* Tl2Y2S3O [Pm], +2% biaxial strain in the (001) plane: DFT (PBEsol) calculated bandgap energy 1.31 eV
* PbAl2SrO6 [#121]: DFT (PBEsol) average volume per atom 10.6 Å^3/atom
* ordered W0.5Mo0.5Te2, two-dimensional crystal, -2% biaxial strain in its plane: Stillinger-Weber (force field) (remark: without LO-TO splitting) ω_max(Γ) 315 cm-1
* PbTi2SnO6 [P4/mmm], at 4.5 GPa: DFT (PBE) average volume per atom 12.1 Å^3/atom
* As6SSe4Te4, two-dimensional crystal: DFT-LDA (remark: doubtful) electron affinity (EA) 4.63 eV
* InCa3 [#225], +2% biaxial strain in the (001) plane, other dimensions held: r2SCAN meta-GGA D(E) averaged from about 0.2 eV below to about 0.2 eV above E_F 0.671 states/eV per atom, average v_F 4.317 10⁵ m/s, E_strain 4.108 meV/atom, avg. in-plane stress (+ = tension) 1.048 GPa
* GaInAsSb [#160], +1% uniaxial strain along [0001]: DFT (PBEsol) D(E) averaged from about 0.2 eV below to about 0.2 eV above E_F 0.120 states/eV per atom, E_strain 0.735 meV/atom, σ (uniaxial, tension positive) 0.832 GPa
* PbSnO2 [I-4m2]: B3LYP (remark: doubtful: it includes the strain energy of another functional's geometry) energy difference ΔE with respect to the Pmma ordered configuration 2.621 meV/atom
* TiCuLa2O6 [#225]: DFT (PBEsol) magnetic moment 0.10 Bohr magnetons per atom
* ordered W0.25Mo0.75Se2 [#25], +1.5% biaxial strain in the (010) plane: GW (G₀W₀@PBE) calculated direct gap E_g,dir 1.667 eV
* Ge2Al2Te5 [#164], -1.2% biaxial strain in the (0001) plane: rev-vdW-DF2 calculated bandgap energy 0.00 eV
* aluminum orthoniobate [#115], at 20 GPa: PET-OMAD-S (machine-learned potential) average volume per atom 9.0 Å^3/atom
* Sn2BiAuO6 [#25]: DFT (PBEsol) E_form -1.12 eV per atom
* HfO2 [Pca21], +1% uniaxial strain along [100]: DFT (PBEsol) hole effective mass (harmonic mean over directions) 1.957 mₑ, E_strain 1.109 meV/atom, σ (uniaxial, tension positive) 3.183 GPa
* indium oxide fluoride [#70], +1.5% biaxial strain in the (010) plane: DFT (PBE) unit-cell parameter a 7.248 Å, unit-cell parameter b 8.349 Å, unit-cell edge length c 10.48 Å, calculated density 6.278 g/cm^3, average nearest-neighbor distance 2.169 Å, distance from fluorine to the closest atom in its first coordination shell 2.153 Å [experiment: InOF (Fddd): a = 7.039, b = 8.356, c = 10.186 Å (diffraction, on the paper's own axes); unstrained InOF (Fddd): density = 6.6 g/cm³]
* Mg2SrSb2 [#164]: DFT (PBE) minimum optical phonon frequency ω_min at the Γ point (imaginary modes negative) 71.63 cm-1, average electronic part of the relative permittivity 10.16
* MoTiZr2Se8 [#10]: PBE+D3(BJ) distance from selenium to the closest atom in its first coordination shell 2.558 Å, distance from Se to its farthest first-shell neighbor 2.668 Å
* PdCo [#59], +1.5% biaxial strain in the (010) plane, other dimensions held: DFT (PBEsol) magnetic moment 1.07 Bohr magnetons per atom [experiment: unstrained PdCo (Fm-3m): saturation moment per atom = 1.16 μB (extrapolated to 0 K and infinite field, magnetic induction)]
* Cs2LiIrC6N6 [Fm-3m], +3.6% biaxial strain in the (001) plane, other dimensions held: DFT-LDA (remark: doubtful) electron effective mass 1.67 mₑ
* Sn2Si [P3m1]: PET-OMat-S (machine-learned potential) K_0 44 GPa
* SnGeSi2O8 [#1]: DFT (PBE) electron effective mass 0.66 mₑ
* Zn3HgS2Te2 [#156]: DFT (PBEsol) (remark: doubtful: the gap is so narrow that the bands may be crossed or inverted) calculated direct gap E_g,dir 0.015 eV
* cubic SrTiO3 [Pm-3m]: DFT (PBEsol) (remark: without LO-TO splitting) ω_max(Γ) 533 cm-1 [experiment: highest zone-centre phonon = 546 cm⁻¹ (cubic perovskite, earlier experimental reports)]
* Al2SiO5 [#63]: revPBE calculated direct gap E_g,dir 5.789 eV [experiment: Al2SiO5 (Pnma): band gap = 9.1 eV (single crystal, XPS valence edge plus core-level electron energy loss onset)]